Compound & Symmetry & Case & Functional & Remark & Result & lab value \\
\hline
TiW$_2$O$_6$ & P2$_1$/c & - & r²SCAN & - & volume 10.9 Å³/atom & - \\
NaZr$_3$Nb$_6$N$_6$S$_6$ & P$\bar{3}$1m & - & GGA-PBEsol & - & shear modulus 45 GPa; Young's modulus 114 GPa & - \\
Ag$_3$Ta$_4$Se$_9$ & R3m & - & a learned potential, on a structure that the potential relaxed and DFT didn't & - & volume by a learned potential, on a structure that it relaxed and DFT didn't 21.43 Å³ per atom; formation energy by a learned potential, on a structure that it relaxed and DFT didn't -0.634 eV per atom; energy above rivals by a learned potential, on a structure that it relaxed and DFT didn't 104 meV per atom & - \\
BaLa4As4S & I4/mmm & - & r2SCAN+rVV10 & - & bulk modulus 65 GPa & - \\
YZr$_4$N$_6$ & Cmcm & - & r²SCAN & - & shear modulus 127 GPa; Young's modulus 320 GPa & - \\
Zr$_8$Pb$_3$C$_7$ & P$\bar{3}$m1 & - & r²SCAN & - & mean surface energy of the equilibrium shape 0.72 J/m²; share of the equilibrium shape on its main form of face 76 %; flatness of the equilibrium shape 5.93; elongation of the equilibrium shape 1; formation energy of a 5 nm particle -0.664 eV per atom & - \\
ordered K$_{0.5}$Na$_{0.5}$TaO$_3$ & R3m & - & HSE & - & calculated band gap 3.75 eV & - \\
Mg$_6$V$_2$O$_9$ & P$\bar{3}$1m & - & r2SCAN+U & the magnetic order is undecided & largest atomic moment 1.57 μB; magnetisation 0.28 T; lead of parallel spins over the best other order 0.0 meV per magnetic atom & - \\
(1 1 2) BeSnP$_2$ surface & I$\bar{4}$2d & - & r²SCAN & may be polar & surface energy 1.01 J/m2 & - \\
HfTaN3 & R3c & (0001) surface & r²SCAN & may be polar & surface energy 2.16 J/m2 & - \\
Cu$_2$HgSiSe$_4$ & I$\bar{4}$2m & - & r²SCAN & - & bulk modulus 67 GPa & - \\
Ru$_2$ZnSi & Fm$\bar{3}$m & - & r²SCAN & - & density 9.65 g/cm³; energy above competing phases 39 meV/atom; cohesive energy 5.05 eV/atom; states at Fermi level 0.82 per eV per atom & - \\
In$_8$Ga$_{24}$BiP$_{31}$ & Cm & - & r2SCANh & - & volume 21.8 Å³/atom & - \\
Ba$_2$In$_2$Se$_5$ & C2/c & - & r2SCAN+rVV10 & - & volume 31.1 Å³/atom & Ba2In2Se5 (Pbca): volume 30.57 Å³/atom (diffraction) \\
RbZrTi$_4$NbSi$_{10}$As$_2$ & Imm2 & - & r²SCAN & - & density 4.67 g/cm³; energy above competing phases 35 meV/atom; cohesive energy 5.03 eV/atom; states at Fermi level 0.26 per eV per atom & - \\
LiIr4Al3 & I4/mmm & (116) surface & r2SCAN+rVV10 & - & work function 4.59 eV & - \\
K$_2$Th$_2$Se$_5$ & Cmc2$_1$ & - & r²SCAN & - & calculated band gap 2.62 eV & - \\
MgGa$_2$SiN$_4$ & I$\bar{4}$2m & - & r2SCAN, without spin-orbit coupling, over all directions & - & mean electron effective mass 0.28 m_e & - \\
(0 1 0) CrB-type YCo surface & - & - & r²SCAN & - & work function 3.08 eV & - \\
Cu2SnSb2 & P63/mmc & - & r²SCAN & - & formation energy 0.13 eV/atom & - \\
MnGaO3 & P-1 & (012) surface & r²SCAN & - & surface energy 0.92 J/m2 & - \\
ordered Zn$_2$In$_{1.5}$Ga$_{1.5}$As$_3$Te$_2$ & P1 & - & r2SCAN+rVV10 & - & calculated least direct gap 0.87 eV & - \\
Ti$_4$Ir$_2$C$_3$ & P$\bar{3}$m1 & - & r²SCAN & - & formation energy -0.78 eV/atom & - \\
YAgO$_2$ & R$\bar{3}$m & - & r²SCAN & no self-trapped carrier was found & hole self-trapping energy 0.00 eV & - \\
Y$_3$V$_4$O$_{12}$ & P2$_1$ & - & r²SCAN & - & shear modulus 90 GPa; Young's modulus 232 GPa & - \\
Al$_4$CON$_2$ & I$\bar{4}$2m & - & HSE & - & calculated band gap 3.02 eV & - \\
ThCr2Si2-type SmNi2As2 & - & - & r²SCAN & - & shear modulus 57 GPa; Young's modulus 148 GPa & - \\
LaAl2As3 & Cmc21 & (010) surface & r²SCAN & - & surface energy 0.66 J/m2 & - \\
K$_2$Th$_2$O$_5$ & Pnna & - & r²SCAN & - & formation energy -3.13 eV/atom & - \\
BiCd$_2$Te$_4$ & R$\bar{3}$m & - & r2SCAN+rVV10 & - & formation energy -0.24 eV/atom & - \\
magnesium gallium selenide (MgGa$_2$Se$_4$) & P2/m & - & HSE & - & calculated band gap 2.13 eV & MgGa2Se4 (defect chalcopyrite-like, tetragonal, I-4): band gap 2.96 eV (powder, 300 K, UV-Vis-NIR diffuse reflectance) \\
ordered In$_{0.5}$Al$_{0.5}$Se$_{0.5}$S$_{0.5}$ & Ima2 & - & r²SCAN & - & density 4.31 g/cm³; cohesive energy 3.79 eV/atom; states at Fermi level 0.034 per eV per atom & - \\